First-principles data

We ran PBEsol on cubic ReO3 in Pm-3m (at 5 GPa) and found that its lattice constant a is 3.744 angstrom, its density ρ is 7.413 g/cm³, its nearest-neighbor distance averaged over all atoms is 1.872 angstrom, its shortest bond length from Re to its first coordination sphere is 1.872 angstrom, its d_max from Re to its first coordination shell is 1.872 angstrom and its volumetric change is -1.837 %. Experiment gives ReO3 (D0_9, Pm-3m) at ambient pressure a density of 7.38 g/cm³. Experiment gives ReO3 (ReO3 type, Pm-3m) at ambient pressure a = 3.73 Å. When epsilon-ZrH2 in I4/mmm (at 8 GPa) is calculated with PBEsol, the lattice constant a is 3.476 angstrom, the c-axis lattice parameter is 4.208 angstrom, the density ρ is 6.092 g/cm³, the nearest-neighbor distance averaged over all atoms is 2.031 angstrom, the shortest bond length from H to its first coordination sphere is 2.031 angstrom and the d_max from H to its first coordination shell is 2.104 angstrom. Measurements on ZrH2 (I4/mmm) at ambient pressure find a = 3.506, c = 4.455 Å (diffraction). Measurements on ZrH2 (fct, I4/mmm) at ambient pressure find a density of 5.61 g/cm³. When 4H-Ag (-3% biaxial strain in the (0001) plane) is calculated with PBEsol, the lattice constant a is 2.768 angstrom, the c-axis lattice parameter is 9.662 angstrom, the density ρ is 11.18 g/cm³, the nearest-neighbor distance averaged over all atoms is 2.768 angstrom, the shortest bond length from Ag to its first coordination sphere is 2.768 angstrom and the d_max from Ag to its first coordination shell is 2.896 angstrom. Experimentally, unstrained Ag (Fm-3m) has a density of 10.5 g/cm³ (bulk). Experimentally, unstrained Ag (P63/mmc) has a = 2.886, c = 10 Å (diffraction). When half-Heusler HfNiSn in F-43m is calculated with PBEsol, the lattice constant a is 6.034 angstrom, the density ρ is 10.76 g/cm³, the nearest-neighbor distance averaged over all atoms is 2.613 angstrom, the shortest bond length from Ni to its first coordination sphere is 2.613 angstrom and the d_max from Ni to its first coordination shell is 2.613 angstrom. Experiment gives it a = 6.08 Å (half-Heusler, synchrotron powder XRD) and a density of 10.5 g/cm³ (AgAsMg type, powder, X-ray density). When Ga3P2As in P3m1 is calculated with PBEsol, the lattice constant a is 3.897 angstrom, the c-axis lattice parameter is 9.551 angstrom, the density ρ is 4.575 g/cm³ and the nearest-neighbor distance averaged over all atoms is 2.368 angstrom. We ran PBEsol on InAl2PAs2 in I-4m2 (+1.5% biaxial strain in the (001) plane) and found that its lattice constant a is 4.122 angstrom, its c-axis lattice parameter is 16.91 angstrom, its density ρ is 4.041 g/cm³, its nearest-neighbor distance averaged over all atoms is 2.468 angstrom, its shortest bond length from Al to its first coordination sphere is 2.423 angstrom and its d_max from Al to its first coordination shell is 2.466 angstrom. When TiNbCN in R3m is calculated with PBEsol, the lattice constant a is 3.061 angstrom, the c-axis lattice parameter is 15.10 angstrom, the density ρ is 6.782 g/cm³ and the nearest-neighbor distance averaged over all atoms is 2.146 angstrom. We ran PBEsol on L12 AuCu3 in Pm-3m (at 8 GPa) and found that its lattice constant a is 3.659 angstrom, its density ρ is 13.13 g/cm³, its nearest-neighbor distance averaged over all atoms is 2.588 angstrom, its shortest bond length from Cu to its first coordination sphere is 2.588 angstrom, its d_max from Cu to its first coordination shell is 2.588 angstrom and its volumetric change is -3.944 %. Experimentally, AuCu3 (AuCu3 type (L1_2), Pm-3m) at ambient pressure has a = 3.76 Å. We ran PBEsol on niggliite (PtSn) (-1.2% biaxial strain in the (0001) plane) and found that its lattice constant a is 4.075 angstrom, its c-axis lattice parameter is 5.483 angstrom, its density ρ is 13.22 g/cm³, its nearest-neighbor distance averaged over all atoms is 2.723 angstrom, its shortest bond length from Pt to its first coordination sphere is 2.723 angstrom and its d_max from Pt to its first coordination shell is 2.742 angstrom. Experimentally, unstrained PtSn (niggliite, P63/mmc) has a = 4.111, c = 5.446 Å. Experimentally, unstrained PtSn (niggliite, nickeline group, P63/mmc) has a density of 13.18 g/cm³. When the magnesium zinc telluride MgZnTe2 in P-4m2 (-3% biaxial strain in the (001) plane) is calculated with PBEsol, the lattice constant a is 4.266 angstrom, the c-axis lattice parameter is 6.535 angstrom, the density ρ is 4.816 g/cm³, the nearest-neighbor distance averaged over all atoms is 2.656 angstrom, the shortest bond length from Mg to its first coordination sphere is 2.752 angstrom and the d_max from Mg to its first coordination shell is 2.752 angstrom. When rutile-type WO2 is calculated with PBEsol, the lattice constant a is 4.968 angstrom, the c-axis lattice parameter is 2.675 angstrom, the density ρ is 10.86 g/cm³, the nearest-neighbor distance averaged over all atoms is 1.969 angstrom and the W–neighbour distance averaged over the 6 closest atoms is 2.018 angstrom. Measurements on WO2 (δ, P21/c) find a density of 10.82 g/cm³ (theoretical (X-ray) density). We ran PBEsol on 3C-SiC in F-43m (at 10 GPa) and found that its lattice constant a is 4.296 angstrom, its density ρ is 3.358 g/cm³, its nearest-neighbor distance averaged over all atoms is 1.860 angstrom, its shortest bond length from Si to its first coordination sphere is 1.860 angstrom, its d_max from Si to its first coordination shell is 1.860 angstrom and its volumetric change is -4.089 %. Experiment gives SiC (cubic, F-43m) at ambient pressure a density of 3.2 g/cm³ (298 K). Experiment gives SiC (fcc, F-43m) at ambient pressure a = 4.35 Å. When stishovite (SiO2) in P42/mnm (-1.2% uniaxial strain along [110]) is calculated with PBEsol, the lattice constant a is 4.167 angstrom, the c-axis lattice parameter is 2.693 angstrom, the density ρ is 4.268 g/cm³, the nearest-neighbor distance averaged over all atoms is 1.769 angstrom, the shortest bond length from Si to its first coordination sphere is 1.765 angstrom and the d_max from Si to its first coordination shell is 1.810 angstrom. Experiment gives unstrained SiO2 (stishovite, P42/mnm) a = 4.204, c = 2.678 Å and a density of 4.3 g/cm³ (approximate value). When AlB2-type TiB2 in P6/mmm is calculated with PBEsol, the lattice constant a is 3.018 angstrom, the c-axis lattice parameter is 3.184 angstrom, the density ρ is 4.593 g/cm³, the nearest-neighbor distance averaged over all atoms is 1.948 angstrom and the Ti–neighbour distance averaged over the 12 closest atoms is 2.360 angstrom. When TiB2 (P6/mmm) is measured, a = 3.028 Å (hexagonal) and the density is 4.5 g/cm³ (hexagonal, hP3). When fcc Ca in Fm-3m is calculated with PBEsol, the lattice constant a is 5.455 angstrom, the density ρ is 1.640 g/cm³ and the nearest-neighbor distance averaged over all atoms is 3.857 angstrom. Experimentally, Ca (Fm-3m) has a = 5.58 Å and a density of 1.55 g/cm³ (α, 300 K). When cubic Rb2S (at 6 GPa) is calculated with PBEsol, the lattice constant a is 7.148 angstrom, the density ρ is 3.692 g/cm³, the nearest-neighbor distance averaged over all atoms is 3.095 angstrom, the shortest bond length from S to its first coordination sphere is 3.095 angstrom, the d_max from S to its first coordination shell is 3.095 angstrom and the volumetric change is -19.12 %. When Rb2S (C1, Fm-3m) at ambient pressure is measured, the density is 2.912 g/cm³. When Rb2S (fluorite or antifluorite type, Fm-3m) at ambient pressure is measured, a = 7.665 Å.